2H-Se₂W, uniaxial [1-100] strain of +0.8% by vdW-DF-cx => volume 20.6 Å³ per atom [lab value: unstrained Se2W (P63/mmc): volume 20.26 Å³/atom (diffraction)]
Pb2SSe (R-3m) by PET-OMAD-S (machine-learned potential) => volume 27.1 Å³ per atom
Ba₃O₉Sn₂Zr (Cmmm) by MACE-MPA-0 (machine-learned potential) => volume 14.9 Å³ per atom
ordered Mg₀.₂₅Zn₀.₇₅O (Cm), uniaxial [001] strain of +0.5% by rigid-ion Morse (force field) => volume 11.7 Å³ per atom